Computed values

formula & symmetry & system & theory & remark & result & measured \\
\hline
C$_{2}$H$_{2}$N$_{4}$O$_{12}$ & P2$_{1}$/c & +1.2% biaxial strain in the (010) plane & LDA & - & calculated smallest direct gap 4.036 eV & - \\
InSe & I4/mmm & -3% biaxial strain in the (110) plane & MVS & - & calculated smallest direct gap 1.820 eV & unstrained InSe (rhombohedral, R3m): smallest direct gap 1.35 eV \\
CdPb$_{2}$O$_{3}$ & I4/mmm & - & MS2 & - & calculated smallest direct gap 1.187 eV & - \\
Zr2SnSe6 & P-31m & - & HSE06+D3(BJ) & - & calculated smallest direct gap 0.835 eV & - \\
NaSrGeNbO6 & F-43m & - & DD-PBE0 & - & calculated smallest direct gap 5.051 eV & - \\
Ag2MgSnS4 & I-42m & - & MS-PBEl & - & calculated smallest direct gap 0.882 eV & - \\
MgB$_{4}$ & Pnma & +2.4% biaxial strain in the (100) plane, other dimensions held & HSE06 & - & calculated smallest direct gap 1.172 eV; hole mass (harmonic mean over directions) 0.319 m_e; energy relative to the unstrained cell 13.45 meV/atom; mean in-plane stress, positive in tension 9.898 GPa & - \\
ScGa3Al3N7 & Cm & -1.5% uniaxial strain along [010] & r2SCAN & - & calculated smallest direct gap 3.304 eV & - \\
r-BN & - & - & HSE06 & - & calculated smallest direct gap 6.114 eV; hole mass (harmonic mean over directions) 0.881 m_e & BN (hexagonal (layered), P63/mmc): smallest direct gap 6.42 eV (film, 300 K, photocurrent excitation spectroscopy) \\
GaInP$_{2}$ & P3m1 & - & HSE06 & - & calculated smallest direct gap 1.465 eV & Ga0.5In0.5P (alloy, F-43m): band gap 1.85 eV (direct) \\
C$_{13}$H$_{10}$N$_{4}$S$_{5}$ & C2 & - & HSE06+D3(BJ) & - & calculated smallest direct gap 1.315 eV & - \\
Pt$_{2}$HfSSe$_{5}$ & Cm & - & HSE06+D3 & - & calculated smallest direct gap 1.576 eV & - \\
SnPb$_{4}$Se$_{2}$Te$_{3}$ & R$\bar{3}$m & +2.25% biaxial strain in the (0001) plane, other dimensions held & HSE06 & - & calculated smallest direct gap 0.885 eV; energy relative to the unstrained cell 9.661 meV/atom; mean in-plane stress, positive in tension 2.094 GPa & - \\
C$_{4}$HClN$_{2}$S$_{2}$ & P2$_{1}$/c & at 0.5 GPa & HSE06+D3(BJ) & - & calculated smallest direct gap 2.382 eV & - \\
C$_{2}$Cl$_{4}$N$_{3}$P & Cmcm & - & HISS & - & calculated smallest direct gap 5.491 eV & - \\
Pb$_{4}$GeSe$_{5}$ & I4 & - & HSE06 & - & calculated smallest direct gap 0.998 eV & Pb4GeSe5 (alloy, Fm-3m): band gap 0.35 eV (300 K) \\
C16H11ClO & P1 & +1.5% uniaxial strain along [010] & r2SCAN+rVV10 & - & calculated smallest direct gap 2.368 eV & - \\
Zn4O3S & I-42m & +0.8% uniaxial strain along [110] & HSE06 & - & calculated smallest direct gap 2.286 eV; hole mass (harmonic mean over directions) 0.566 m_e; energy relative to the unstrained cell 0.279 meV/atom; uniaxial stress, positive in tension 0.936 GPa & - \\
Bi$_{4}$Mg$_{4}$Ca$_{3}$BaH$_{4}$ & I4mm & - & TASK & - & calculated smallest direct gap 1.254 eV & - \\
SiO$_{2}$ & P2$_{1}$/c & -3% biaxial strain in the (001) plane, other dimensions held & HSE06 & - & calculated smallest direct gap 7.620 eV & unstrained SiO2 (P42/mnm): optical gap 8.75 eV (single crystal, 290 K, optical absorption threshold) \\
C$_{10}$H$_{8}$BrN$_{3}$O$_{2}$ & P2$_{1}$/m & -2% biaxial strain in the (001) plane & TPSSh & - & calculated smallest direct gap 3.106 eV & - \\
diamond cubic Si & - & - & AM05 & - & calculated smallest direct gap 2.496 eV & smallest direct gap 3.4 eV (298 K, at Γ) \\
SnMgNa$_{2}$SSe$_{3}$ & Cm & - & HSE06 & - & calculated smallest direct gap 2.209 eV & - \\
Mg3HgZn4Se8 & P3m1 & - & r2SCAN & - & calculated smallest direct gap 1.046 eV & - \\
TiZr$_{3}$S$_{8}$ & R$\bar{3}$m & - & HSE06+D3 & - & calculated smallest direct gap 1.341 eV & - \\
Zn$_{3}$Mg$_{2}$S$_{5}$ & I$\bar{4}$m2 & - & PBEsol+D3(BJ) & - & calculated smallest direct gap 2.721 eV & - \\
Sn$_{2}$SrRb$_{2}$S$_{4}$ & C2/m & +2% biaxial strain in the (001) plane & r2SCAN+rVV10 & - & calculated smallest direct gap 1.185 eV & - \\
Ga$_{2}$InAg$_{3}$Se$_{6}$ & C2/m & +4.5% uniaxial strain along [100] & HSE06 & doubtful & calculated smallest direct gap 0.865 eV & - \\
AgNaSe & Cmme & - & WC & - & calculated smallest direct gap 2.270 eV & - \\
Mo$_{4}$ZrHfO$_{16}$ & C2/m & +3% uniaxial strain along [100], other dimensions held & HSE06 & - & calculated smallest direct gap 4.408 eV & - \\
LiIBr2 & R-3m & - & PBEsol+D3 & doubtful: the gap is so narrow that the bands may be crossed or inverted & calculated smallest direct gap 0.169 eV & - \\
Ca$_{2}$GeF$_{8}$ & C2/m & - & GW (G0W0 from PBEsol) & - & calculated smallest direct gap 9.807 eV & - \\